How well do first-principles methods describe Pd5CdAs (P4/mmm)?

Lattice constant c. Measurements give 6.987 Å (powder XRD). Calculations give 7.087 Å with DFT-PBE and 7.04 Å with DFT (r2SCAN).

Lattice constant a. In the lab it is 3.976 Å (powder XRD). Calculations give 4.05 Å with DFT-PBE and 4.008 Å with DFT (r2SCAN).